Calculated properties

| Formula | Space group | Method | Volume [Å³ per atom] | experimental value |
|---|---|---|---|---|
| thallium periodate (TlIO4) | I4_1/a, No. 88 | r2SCAN+rVV10 | 18 | - |
| germanium dioxide (GeO2) | Pmmn, No. 59 | HSE06+D3 | 10 | GeO2 (P42/mnm): volume 9.22 Å³/atom (diffraction) |
| SrCaZn2F8 | I-4, No. 82 | r2SCAN+rVV10 | 13 | - |
| cesium hydride (CsH) | Pm-3m, No. 221 | r2SCAN+rVV10 | 27 | CsH (Fm-3m): volume 32.40 Å³/atom (diffraction) |
| AlWO4F | C2/c, No. 15 | DFT-r2SCAN | 13 | - |
| sulvanite-type copper tantalum selenide | P-43m, No. 215 | r2SCAN+rVV10 | 22 | - |
| elpasolite Cs2LiYCl6 | Fm-3m | r2SCAN+rVV10 | 28 | volume 28.82 Å³/atom (diffraction) |
| sodium orthoborate (Na3BO3) | P2_1/c, No. 14 | r2SCAN+rVV10 | 11 | volume 12.18 Å³/atom (diffraction) |
| LiLa2RuAs | R3m, No. 160 | DFT-r2SCAN | 24 | - |
| ordered NbSe0.5S1.5 | Pm, No. 6 | optB86b-vdW | 20 | - |
| NpAs | Fm-3m | DFT-r2SCAN | 26 | volume 24.67 Å³/atom (diffraction) |
| NdNiSb | P6_3/mmc, No. 194 | DFT-r2SCAN | 23 | - |
| VSbO5 | C2/c, No. 15 | r2SCAN+rVV10 | 14 | - |
| Mg2Ga | I4/mcm | DFT-r2SCAN | 20 | Mg2Ga (P-62c): volume 20.15 Å³/atom (diffraction) |
| Cs3RbH4 | Im-3m | r2SCAN+rVV10 | 26 | - |
| Cu2ZnGa | P4/nmm, No. 129 | DFT-r2SCAN | 13 | - |
| HoCu4Cd | F-43m, No. 216 | DFT-r2SCAN | 15 | volume 15.75 Å³/atom (diffraction) |
| LiCa | Pm-3m, No. 221 | DFT-PBE | 31 | - |
| wolframite-type InVO4 | P2/c | r2SCAN+rVV10 | 11 | InVO4 (Cmcm): volume 13.53 Å³/atom (diffraction) |
| Sm2Bi4O9 | P2, No. 3 | DFT-r2SCAN | 17 | - |
| RbLiMgO2 | I-4m2, No. 119 | DFT-r2SCAN | 14 | - |
| Cd2Br3 | P-3m1, No. 164 | r2SCAN+rVV10 | 32 | - |
| Ag2Cu2O3 | I4_1/amd, No. 141 | DFT-r2SCAN | 13 | volume 13.22 Å³/atom (diffraction) |
| La2Ir3Ga | R-3m, No. 166 | DFT-r2SCAN | 19 | - |
| NpCu2Si2 | I4/mmm | DFT-r2SCAN | 16 | - |
| K2Ca2Si2O7 | P-31m, No. 162 | DFT-r2SCAN | 13 | - |
| Ta2NbBi | I4/mmm, No. 139 | r2SCAN+rVV10 | 22 | - |
| ScGeO2N | C2/m, No. 12 | DFT-HSE06 | 12 | - |
| Mg4Ti3C2 | R-3m, No. 166 | DFT-r2SCAN | 16 | - |
| AgSnSb2Te5 | P3m1 | r2SCAN+rVV10 | 30 | - |
| RaAl4 | I4/mmm, No. 139 | DFT-r2SCAN | 25 | - |
| DyNiAl | P-62m, No. 189 | DFT-r2SCAN | 18 | - |